Calculated properties

Calculations on monoclinic Rb₂RhO₄ (#12) with HSE06 yield a computed energy gap of 1.62 eV.
Calculations on tetragonal SrPt₂SnSi (#129) with HSE06 yield a computed energy gap of 0.00 eV.
Calculations on orthorhombic Y₃ScSe₄ (#65) with r2SCAN yield a computed energy gap of 0.00 eV.
With HSE06, we obtain for rhombohedral Cs₂Pb(CO₃)₂ (#166) a computed energy gap of 5.21 eV.
Calculations on tetragonal V₃As₂O₉ (#100) with HSE06 yield a computed energy gap of 3.71 eV.
Calculations on Cu2NiF6 (C2/m) with HSE06 yield a computed energy gap of 3.95 eV.
With r2SCAN, we obtain for tetragonal BaCa₂Y (#123) a computed energy gap of 0.00 eV.
With HSE06, we obtain for rhombohedral K₄Tb₃ErSe₈ (#166) (remark: 4f levels left out) a computed energy gap of 2.68 eV.
With r2SCAN+rVV10, we obtain for monoclinic Rb₂NaCu₂Cl₆ (#12) a computed energy gap of 0.00 eV.
With HSE06, we obtain for monoclinic NpPu₂As₂N₂ (#12) a computed energy gap of 0.00 eV.
With HSE06, we obtain for SrOs2O8 (C2/m) a computed energy gap of 1.17 eV.
With r2SCAN, we obtain for rhombohedral Ag₂Nb₄O₁₁ (#167) a computed energy gap of 2.50 eV. In the lab, Ag2Nb4O11 (R3c) shows a band gap of 3.1 eV.